Calculated properties

formula; space group; case; observed; functional; result
CaReF6; R-3m; on the lattice of SrReF6; -; r2SCAN+rVV10; largest spin moment on one atom 2.583 μB
Cu2MgSiS4; I-42m; +2.25% biaxial strain parallel to (001), zero out-of-plane strain; -; r2SCAN; static dielectric constant 8.6
3R-gallium selenide; -; uniaxial [11-20] strain of +1.6%; unstrained GaSe (P63/mmc): volume 24.24 Å³/atom (diffraction); rVV10; volume 25.8 Å³/atom
PbCd2S2Te; Imm2; -; -; HSE06; calculated band gap 1.70 eV